Computed values

ordered Ga1.5Al1.5NAs2 [P3m1] by MACE-MPA-0 (machine-learned potential) => formation energy -0.3 eV per atom
CsK3AuCl3 [Pm-3m], +3% biaxial strain in the (111) plane, other dimensions held by DFT-LDA => calculated bandgap 3.7 eV
Bi2Sb4O8S [P-1] by optPBE-vdW => me* 0.53 mₑ
CrB4 [Immm], uniaxial strain ε = +1.6% along [100] by MVS => DOS near EF (about ±0.2 eV) 0.122 states/eV per atom
alpha-SnS, biaxial ε∥ = -1.2%, (010) plane by DFT (PBEsol) (remark: doubtful: it relaxed to a cell whose proportions differ from the given one's by over 8%) => calculated bandgap 0.6 eV [lab value: unstrained SnS (orthorhombic layered, Pnma): band gap = 1.15 eV (80 K, optical absorption)]
GaCuPdBa [R3m], biaxial ε∥ = +1.5%, (0001) plane by PET-OMAD-S (machine-learned potential) (remark: without LO-TO splitting) => highest Γ-point phonon frequency 187 1/cm
ordered NbMoSe2.5Te1.5 [P3m1] by revTPSS => DOS near EF (about ±0.4 eV) 0.462 states/eV per atom, highest spin moment of any atom 0.005 Bohr magnetons
BaZnGa2Mg [I-4m2], on the lattice of BaZnGa2Al by DFT (PBEsol) => DOS near EF (about ±0.2 eV) 0.446 states/eV per atom, polarization-averaged intraband plasma energy 4.853 eV, intraband plasma energy for polarisation parallel to the basal plane 4.593 eV, ħω_p,c 5.337 eV, orientationally averaged ρλ figure of merit 15.29 10⁻¹⁶ Ω m², bulk resistivity × MFP, basal plane 16.15 10⁻¹⁶ Ω m²
GaHg2AgTe4 [I-42m], under biaxial strain of +2.4% in the (001) plane, other dimensions fixed by DFT (r2SCAN) (remark: without LO-TO splitting) => highest Γ-point phonon frequency 179 1/cm
BiSb3O8 [C2], biaxial ε∥ = +2%, (001) plane by DFT (PBEsol) => lowest zone-centre optic mode frequency (negative when imaginary) 51.99 1/cm, average high-frequency dielectric constant 5.617, static refractive index n(0) averaged over directions 2.370
La3Bi2Te [Immm] by SG4 => average volume per atom 34 Å^3/atom
TaSi3C4 [P3m1] by hybrid DFT (HSE06) => calculated bandgap 0.0 eV